SrIrO₃ (No. 167); r2SCAN; saturation magnetization: 0.19 T; spin polarization of the density of states at the Fermi level: -90 %
RbAg₂MoBr₈ (No. 2); r2SCAN+U+rVV10; saturation magnetization: 0.076 T; spin polarization of the density of states at the Fermi level: 38 %
MnNiPtAl (No. 119); r2SCAN; saturation magnetization: 1.00 T; spin polarization of the density of states at the Fermi level: 13 %
Ce₃Th₂O₉ (No. 8); r2SCAN+U; saturation magnetization: 0.11 T; spin polarization of the density of states at the Fermi level: 100 %
Ni₄Rh₃Ir (No. 12); r2SCAN; saturation magnetization: 0.82 T; spin polarization of the density of states at the Fermi level: -40 %
LaHfCo₁₀ (No. 47); r2SCAN; saturation magnetization: 1.06 T; spin polarization of the density of states at the Fermi level: -57 %
VMo₃Ga₂C₂ (No. 156); r2SCAN; saturation magnetization: 0.055 T; spin polarization of the density of states at the Fermi level: 13 %
Ca₃Co(SeO₃)₄ (No. 88); r2SCAN+U; saturation magnetization: 0.11 T
KFeNbTe₃ (No. 11); r2SCAN+rVV10; saturation magnetization: 0.14 T; spin polarization of the density of states at the Fermi level: 48 %
LiNpClF₄ (No. 12); r2SCAN; saturation magnetization: 0.29 T
KGdBeF6 (P21/m); r2SCAN; saturation magnetization: 0.67 T
MnCo₃ (No. 221); r2SCAN; saturation magnetization: 2.24 T; spin polarization of the density of states at the Fermi level: -61 %; vs experiment: Co0.75Mn0.25 (alloy, Fm-3m): saturation moment per atom 0.5 μB (magnetisation)
MnAu₃Zn₄ (No. 139); r2SCAN; saturation magnetization: 0.39 T; spin polarization of the density of states at the Fermi level: 7 %
Ba₂AlTiTe₅ (No. 36); r2SCAN+rVV10; saturation magnetization: 0.038 T
KEu2MoO6 (C2/m); r2SCAN; saturation magnetization: 1.01 T; spin polarization of the density of states at the Fermi level: 100 %
CaGaNpCl₆ (No. 163); r2SCAN+U; saturation magnetization: 0.17 T